Formula & Symmetry & System & Theory & Remark & Result & experiment \\
\hline
MgPbO2 & P4mm, No. 99 & - & rev-vdW-DF2 & doubtful & lattice constant c 4.392 angstrom & - \\
scheelite hafnium germanate & - & ε_[100] = -0.5%, uniaxial & PBE & - & lattice constant c 10.61 angstrom; D_calc 8.284 g/cm^3; average distance from each atom to its closest neighbor 1.850 angstrom; shortest Ge nearest-neighbour distance 1.793 angstrom; longest Ge bond length in the first coordination shell 1.795 angstrom; ⟨ε_⊥⟩ 0.155 % & unstrained HfGeO4 (I41/a): a = 4.862, c = 10.497 Å \\
kesterite-type CZGSe & - & ε_[110] = -1%, uniaxial & PBEsol & - & lattice constant c 11.14 angstrom; D_calc 5.633 g/cm^3; average distance from each atom to its closest neighbor 2.388 angstrom; shortest Zn nearest-neighbour distance 2.434 angstrom; longest Zn bond length in the first coordination shell 2.437 angstrom; ⟨ε_⊥⟩ 0.309 % & unstrained Cu2ZnGeSe4 (kesterite, I-4): a = 5.603, c = 11.045 Å; unstrained Cu2ZnGeSe4 (tetragonal): density 5.52 g/cm³ (calculated from X-ray cell) \\
Co3Ir2Si10 & R-3m, No. 166 & -1.6% equibiaxial strain in (010) & PBEsol & - & lattice constant c 47.30 angstrom; D_calc 6.984 g/cm^3; average distance from each atom to its closest neighbor 2.281 angstrom; shortest Ir nearest-neighbour distance 2.405 angstrom; longest Ir bond length in the first coordination shell 2.488 angstrom; out-of-plane strain normal to (010) 1.736 % & - \\